First-principles data

lead cadmium selenide (PbCdSe2) (R3m) by DFT-PBEsol (remark: without LO-TO splitting) => highest zone-center phonon 184 cm⁻¹
indium telluride (In2Te5) (I4/m), -4.5% isotropic strain within the (001) plane by DFT (LDA) => energy relative to the unstrained cell 28.55 meV/atom, mean in-plane stress, positive in tension -3.664 GPa
VS (P-6m2), on the lattice of TiS by DFT-PBEsol => resistivity times mean free path, ρλ (in the basal plane) 12.01 10⁻¹⁶ Ω m², resistivity times mean free path, ρλ (along c) 7.004 10⁻¹⁶ Ω m²
HfK2Cl4Br2 (I4/m), using the Rb2HfCl4Br2 cell parameters by DFT (r2SCAN) => calculated band gap 4.24 eV
RbLiBr2 (Immm) by DFT-PBEsol (remark: doubtful) => hole mass (harmonic mean over directions) 1.095 m_e
Ca2SeTe (R-3m) by DFT (r2SCAN) => volume 29.3 Å³ per atom
strontium mercury germanide (SrHg2Ge2) (I4/mmm), using the SrHg2In2 cell parameters by rev-vdW-DF2 => density of states within about 0.2 eV of the Fermi level 0.347 states/eV per atom
W2Ni (Cmmm) by DFT-PBEsol => lowest optical phonon at the zone centre (negative if imaginary) 117.3 cm⁻¹
magnesium cadmium zinc selenide (MgCd2ZnSe4) (R3m) by MACE-MPA-0 (machine-learned potential) => formation energy -0.80 eV per atom
intermetallic CuSnBi (P6_3mc), at p = 4 GPa by PET-MAD-S 1.6 (machine-learned potential) (remark: without LO-TO splitting) => highest zone-center phonon 182 cm⁻¹
yttrium telluride (YTe2) (P4/nmm) by r2SCAN+SOC => volume 29.3 Å³ per atom
NbSi2 (Cmcm), -1.2% biaxial strain in the (001) plane by DFT (r2SCAN) => longest distance from Nb to its first shell of neighbours 2.925 Å, strain normal to the (001) plane 0.737 %
platinum sulfide (PtS) (P4_2/mmc), -0.8% isotropic strain within the (110) plane by optB86b-vdW => calculated smallest direct gap 0.404 eV; vs experiment: unstrained PtS (P42/mmc): band gap = 1.4 eV (powder, diffuse reflectance)
indium aluminum nitride (InAlN2) (Pmn2_1), -0.8% [010] uniaxial strain by DD-r2SCANH => calculated smallest direct gap 2.588 eV; vs experiment: Al0.5In0.5N (alloy, wurtzite, P63mc): optical gap = 2.56 eV (film, sputtered on sapphire, degenerate n-type 10^20-10^21 cm-3, Burstein-Moss shifted)
Hf3Te2 (I4/mmm) by r2SCAN+rVV10 => density of states within about 0.2 eV of the Fermi level 0.425 states/eV per atom
magnesium calcium fluoride (MgCa2F6) (P-31m) by rMS-RPBEl => hole mass (harmonic mean over directions) 2.490 m_e
intermetallic LaRh2Zn3 (P6/mmm), +2% [1-100] uniaxial strain by hybrid DFT (HSE06) => volume 17.8 Å³ per atom
CdMgSi2P4 (I-4), +2.4% isotropic strain within the (001) plane by hybrid DFT (HSE06) => calculated band gap 1.90 eV
calcium zirconium oxide (CaZrO3) (R-3) by DFT (LDA) => electron effective mass 1.79 electron masses
Ga4CdP4Se (R3m) by CHGNet 0.3.0+D3(BJ) (machine-learned potential) => volume 21.4 Å³ per atom
titanium germanide (TiGe3) (I4/mmm), using the TiGa3 cell parameters by DFT (LDA) => density of states within about 0.2 eV of the Fermi level 0.559 states/eV per atom, mean Fermi velocity 4.666 10⁵ m/s
magnesium hafnium titanium oxide (Mg2HfTiO6) (R3) by DFT (r2SCAN) => highest zone-centre vibration of the computed cell 692.6 cm⁻¹, energy of mixing from MgTiO3 and MgHfO3 in the R-3 structure 4.634 meV/atom
YPtGe (P63mc) by DFT-PBEsol => density 10.25 g/cm³, mean distance to the nearest neighbour 2.683 Å, lattice constant a 4.355 Å, lattice constant c 7.036 Å, mean distance from the Pt site to its 3 nearest neighbours 2.523 Å
Sr2OBr2 (Ibam) by SevenNet-l3i5+D3(BJ) (machine-learned potential) => bulk modulus 35 GPa
In4Te3N (Pm-3m) by WC => density of states within about 0.4 eV of the Fermi level 0.422 states/eV per atom
KSr2O6I (R-3), +1.5% biaxial strain in the (11-20) plane, other dimensions held by DFT-PBEsol => energy relative to the unstrained cell 2.832 meV/atom, mean in-plane stress, positive in tension 1.890 GPa
zinc-blende BeS (F-43m), at p = 4.5 GPa by DFT-PBEsol => volume 13.6 Å³ per atom
Al2Ga3N4P (Cm) by PET-OMat-S (machine-learned potential) => bulk modulus 143 GPa
D022 VPt3 (I4/mmm), +2% biaxial strain in the (100) plane by BEEF-vdW => density of states within about 0.2 eV of the Fermi level 0.913 states/eV per atom, mean Fermi velocity 3.215 10⁵ m/s, spin polarisation near the Fermi level 36.24 %, largest spin moment on one atom 0.862 μB, energy relative to the unstrained cell 9.315 meV/atom, mean in-plane stress, positive in tension 4.900 GPa; vs experiment: unstrained VPt3 (phase not stated): ordered moment = 1 μB (for V, 1.7 K, atomically ordered)
delafossite AlAgO2 (R-3m), -0.75% [1-100] uniaxial strain by PBEsol on HSE06 bands + SOC => electron mobility at 300 K (mean over directions) 98.89 cm²/(V s), electron mobility at 300 K (along the stress) 57.63 cm²/(V s), electron mobility at 300 K (across the stress, on average) 119.5 cm²/(V s), hole mobility at 300 K (mean over directions) 15.56 cm²/(V s), hole mobility at 300 K (along the stress) 18.74 cm²/(V s), hole mobility at 300 K (across the stress, on average) 13.97 cm²/(V s)
In2ZnSiO6 (R3) by DFT (LDA) (remark: doubtful: it includes the strain energy of another functional's geometry) => formation energy -2.14 eV per atom
intermetallic Ir2RhCu (P4mm) by PET-OMat-S (machine-learned potential) (remark: without LO-TO splitting) => highest zone-center phonon 232 cm⁻¹